Compound  Symmetry  System  Method  Remark  Result  lab value
Rh  Fm-3m  -  LAK  -  electronic density of states near the Fermi level (within about 0.2 eV) 1.380 states/eV per atom; average electron speed at the Fermi level 5.897 10⁵ m/s; G_H 133.8 GPa; Hill-averaged Young's modulus 334.6 GPa; c11 358.6 GPa; c12 156.2 GPa  shear modulus 153 GPa, Young's modulus 370 GPa, C11 413 GPa (single crystal), C12 194 GPa (single crystal)
TlInP2  P4/mmm  -  PBE  -  electronic density of states near the Fermi level (within about 0.2 eV) 0.374 states/eV per atom; average electron speed at the Fermi level 8.306 10⁵ m/s  -
TaNbS4  P-6m2  -  rev-vdW-DF2  -  electronic density of states near the Fermi level (within about 0.2 eV) 0.814 states/eV per atom; G_H 37.46 GPa; Hill-averaged Young's modulus 92.77 GPa; c11 198.9 GPa; c12 70.77 GPa; c13 13.06 GPa  -
Gd3Pd7P4  C2/m  -  PBE+U  -  formation energy -0.98 eV per atom  -
CsCl-type rhodium aluminide  -  -  WC  -  electronic density of states near the Fermi level (within about 0.2 eV) 0.257 states/eV per atom; average electron speed at the Fermi level 5.819 10⁵ m/s  -
diamond-cubic Ge  Fd-3m  -  HSE06  -  calculated band gap 0.31 eV  -
nickel  -  -  rSCAN  -  electronic density of states near the Fermi level (within about 0.2 eV) 1.276 states/eV per atom; average electron speed at the Fermi level 3.443 10⁵ m/s; spin polarization near E_F -77.35 %; maximum site-projected spin moment 0.822 μ_B  ordered moment 0.6 μB (fcc, for Ni, 0 K, neutron diffraction)
TaSnS4  -  two-dimensional (2D) nanosheet  PBEsol  -  a-axis lattice constant 3.499 Å; b lattice parameter 6.427 Å; avg. NN distance r_NN 2.479 Å; thickness between the outermost atoms 2.880 Å; minimum distance from S to its nearest neighbors 2.448 Å; maximum distance from S to its first-shell neighbors 2.629 Å  -
Ge2Ti2Te5  P-3m1  (11-20)-plane biaxial strain: +1.5%  r2SCAN+rVV10  -  electronic density of states near the Fermi level (within about 0.2 eV) 0.675 states/eV per atom  -
RuCo2NiSi8  R3m  P = 2.5 GPa  r²SCAN  -  calculated band gap 0.00 eV  -
Ga6Te3SeS2  -  two-dimensional (2D) nanosheet  r²SCAN  -  avg. NN distance r_NN 2.450 Å; thickness between the outermost atoms 5.236 Å; a-axis lattice constant 3.885 Å; b lattice parameter 19.97 Å; average distance from the Ga site to its 4 nearest neighbors 2.506 Å  -
hcp iridium  P6_3/mmc  (0001)-plane biaxial strain: +2%  PBEsol  -  electronic density of states near the Fermi level (within about 0.2 eV) 1.262 states/eV per atom; avg. in-plane stress (+ = tension) 12.38 GPa  -
Tl2InGaSe4  I-42m  +4.5% uniaxial strain along [001], other dimensions held  PBE  -  E_strain 12.30 meV per atom; uniaxial stress σ (positive in tension) 3.039 GPa  -
GaAlB2N4  P3m1  at 4 GPa  rev-vdW-DF2  -  (V − V_0)/V_0 -24.60 %  -
Ga3P2Sb  P3m1  -  PET-OMat-S (machine-learned potential)  -  average volume per atom 23.7 Å3/atom  -
rhodochrosite (manganese carbonate)  -  (10-10)-plane biaxial strain: -1%  SCAN  -  total magnetic moment per atom 0.00 μB per atom  -
lutetium tantalate  P-4m2  -  MACE-MPA-0 (machine-learned potential)  -  average volume per atom 11.2 Å3/atom  LuTaO4 (P2/c): volume 11.92 Å³/atom (diffraction)
vacancy-ordered double perovskite cesium tin(IV) iodide  -  -  LDA  -  calculated band gap 0.00 eV  -
Pb3Cd3S2Se4  P4mm  -  PET-OMat-S (machine-learned potential)  -  lowest zone-center optical phonon frequency (negative if imaginary) -75.10 cm-1  -
Ga4As3Bi  Pmm2  (001)-plane biaxial strain: -1.5%  r²SCAN  -  maximum distance from As to its first-shell neighbors 2.481 Å; out-of-plane strain ε_⊥ for the (001) orientation 1.270 %  -
lithium gallium telluride  R3m  -  HSE06  -  calculated band gap 0.22 eV  LiGaTe2 (I-42d): band gap 2.41 eV
GaAlN2  P3m1  -  PBEsol  -  average volume per atom 10.9 Å3/atom  -
GeS2  -  sheet  SCAN  doubtful: the result may have an error that comes from the set-up or the analysis  lowest zone-center optical phonon frequency (negative if imaginary) -70.12 cm-1  -
cubic spinel cadmium indate  -  (001)-plane biaxial strain: +1.5%  PBEsol  -  E_strain 2.235 meV per atom; avg. in-plane stress (+ = tension) 2.003 GPa  -
ReCu2Cl6  R-3  -  r2SCAN+rVV10  not the ground state  average volume per atom 21.2 Å3/atom  -
Co2RuCu  P-6m2  -  PBEsol  -  total magnetic moment per atom 0.64 μB per atom  -
CoNi3  I4/mmm  +1% [001] uniaxial strain  EAM (force field)  -  E_strain 0.479 meV per atom; uniaxial stress σ (positive in tension) 1.289 GPa  -
SnSi2Ge3  P3m1  -  PBE  -  average volume per atom 24.4 Å3/atom  -
AlP  P63mc  at 10 GPa  LDA  -  a-axis lattice constant 3.723 Å; lattice parameter c 6.126 Å; crystallographic density D_x 2.618 g/cm3; avg. NN distance r_NN 2.283 Å; average distance from the Al site to its 4 nearest neighbors 2.285 Å  AlP (cubic, F-43m) at ambient pressure: density 2.4 g/cm³ (300 K)
In2O2ClBr  Pmm2  -  r2SCAN+rVV10  -  calculated E_g (direct) 2.704 eV  -
molybdenum dibromide dioxide  Cc  -  LDA  doubtful  effective mass of electrons 0.58 m0  -
YAl4BN6  P3m1  -  MACE-MPA-0 (machine-learned potential)  -  formation energy -1.05 eV per atom  -